Calculated properties

Calculations on CaMgSn2O6 [Pmn2_1] (using the CaMgTi2O6 cell parameters) with mBJ yield a theoretical smallest direct gap of 4.775 eV.

Calculations on MgHg4Zn3Se8 [P3m1] with PBEsol+D3(BJ) (remark: doubtful: the gap is so narrow that the bands may be crossed or inverted) yield a theoretical smallest direct gap of 0.054 eV.

With DFT-LDA, we obtain for C6H22Br4N2Sn [P-1] (external pressure of 4 GPa) a theoretical smallest direct gap of 4.080 eV.

Calculations on Sr2SnO4 [P42/ncm] (+2.4% biaxial strain in the (001) plane) with LC-ωPBE yield a theoretical smallest direct gap of 9.838 eV. Experimentally, unstrained Sr2SnO4 (Cmce) has an optical gap of 4.6 eV (roughly, at an unstated temperature, by optical absorption).

Calculations on FrAgSnCl2F4 [C2] (+1.6% equibiaxial strain in (001), other strain components zero) with r2SCAN meta-GGA yield a theoretical smallest direct gap of 3.075 eV.

With DFT (PBEsol), we obtain for Ca2MgO3 [Immm] a theoretical smallest direct gap of 4.241 eV.

Calculations on Sb2STe2 [Cm] with HSE06@PBE yield a theoretical smallest direct gap of 0.817 eV.

Calculations on CS2 [Pbcn] (at 0.5 GPa) with HSE06+D3 yield a theoretical smallest direct gap of 3.900 eV and a hole mass (harmonic mean over directions) of 1.132 m_e.

Calculations on NaBiS2 [I4_1/amd] (ε = +1% along [110], all other strain components zero) with r2SCAN meta-GGA yield a theoretical smallest direct gap of 1.133 eV. In the lab, NaBiS2 (alloy, Fm-3m) shows a band gap of 1.4 eV (nanostructure, optical absorption).

With DFT-LDA, we obtain for InAl3STe5 [Cm] (using the InSb3STe5 cell parameters) a theoretical smallest direct gap of 0.847 eV.

With GLLB-SC, we obtain for ordered Ge1.5Si1.5N4 [R3] (+3% strain applied along the [0001] axis) a theoretical smallest direct gap of 4.660 eV.

Calculations on RbKAuAs [P21/m] with HSE06 hybrid DFT yield a theoretical smallest direct gap of 1.575 eV.

With GAM, we obtain for Hf2ZrTiO8 [C2/m] (+1.5% equibiaxial strain in (001), other strain components zero) a theoretical smallest direct gap of 2.360 eV.

Calculations on Pb2Sn2MgTe5 [R3m] with DFT (PBEsol) yield a theoretical smallest direct gap of 0.328 eV.

Calculations on Mg2HgZnS4 [Cm] ((010) biaxial strain, ε = -3%) with HSE06 hybrid DFT yield a theoretical smallest direct gap of 2.517 eV, a median energy of the optical transitions of 7.573 eV, an energy relative to the unstrained cell of 13.43 meV/atom and a mean in-plane stress, positive in tension of -3.063 GPa.

With MS-PBEl, we obtain for Sr2AgAuO4 [C2/m] a theoretical smallest direct gap of 1.836 eV.

With SCAN, we obtain for epsilon-Bi2O3 [Pccn] (-2.4% biaxial strain in the (001) plane) a theoretical smallest direct gap of 2.312 eV. In experiments on unstrained Bi2O3 (β, tetragonal, P-421c), the band gap is 2.58 eV.

Calculations on BaCrO4 [I4_1/a] (-1.5% strain applied along the [100] axis) with DD-RSH-CAM yield a theoretical smallest direct gap of 5.614 eV. Measurements on unstrained BaCrO4 (Pnma) find a band gap of 2.63 eV.

Calculations on K4CdAsP [R3m] (on the lattice of K4ZnAsP) with DFT (PBEsol) yield a theoretical smallest direct gap of 1.003 eV.

Calculations on C8H10P2 [P2_1/c] (external pressure of 4 GPa) with HSE06+D3(BJ) yield a theoretical smallest direct gap of 3.992 eV.

With RS-DDH, we obtain for C14H14N4O6 [P-1] a theoretical smallest direct gap of 5.214 eV.

With DFT (PBEsol), we obtain for PbGeSi4N8 [I-4] a theoretical smallest direct gap of 2.040 eV.

Calculations on monoclinic Ag2CO3 (+2% strain applied along the [001] axis) with HSE06 hybrid DFT yield a theoretical smallest direct gap of 2.849 eV.

Calculations on Li3BiSe4 [I-42m] with HSE06 hybrid DFT yield a theoretical smallest direct gap of 1.508 eV.

Calculations on Pb2Y2ZnW2O12 [R-3] ((0001) biaxial strain, ε = -0.5%) with HSE06 hybrid DFT yield a theoretical smallest direct gap of 3.821 eV.

With TASK, we obtain for ordered Hg0.2Mg0.8S [I-4] (+1.5% strain applied along the [110] axis) a theoretical smallest direct gap of 3.791 eV.

Calculations on BaCaAg2As2 [P-3m1] (ε = +1.5% along [11-20], all other strain components zero) with HSE06 hybrid DFT yield a theoretical smallest direct gap of 0.439 eV, an energy relative to the unstrained cell of 2.765 meV/atom and a uniaxial stress, positive in tension of 1.806 GPa.

Calculations on NaAlS2 [P-3m1] with DFT (PBEsol) yield a theoretical smallest direct gap of 3.172 eV.

Calculations on Cd2Hg2SSe3 [P3m1] with TASK yield a theoretical smallest direct gap of 0.833 eV.

Calculations on CdGeGa2O5 [P3m1] with r²SCAN+rVV10 yield a theoretical smallest direct gap of 1.642 eV.

Calculations on MgCdZn2O4 [I-42m] with PBEsol+U yield a theoretical smallest direct gap of 1.299 eV.

Calculations on ordered Al0.5Ga1.5O3 [R3] ((0001) biaxial strain, ε = +2%) with DFT-LDA yield a theoretical smallest direct gap of 3.100 eV. Experiment gives Al0.5Ga1.5O3 (alloy, monoclinic beta, C2/m) a band gap of 5.15 eV (film, XPS energy loss onset).